First-principles data

BaAsN [C2/m] was studied in r²SCAN+rVV10, where its average Bader volume per Ba atom equals 29.3 Å³, its average Bader volume per As atom equals 32.8 Å³ and its average Bader volume per N atom equals 18.5 Å³.

In experiments on LaBS3 (Pna21), the band gap is 2.9 eV (powder, diffuse reflectance). LaBS3 [Pna21] was studied in HSE, where its calculated band gap equals 3.47 eV.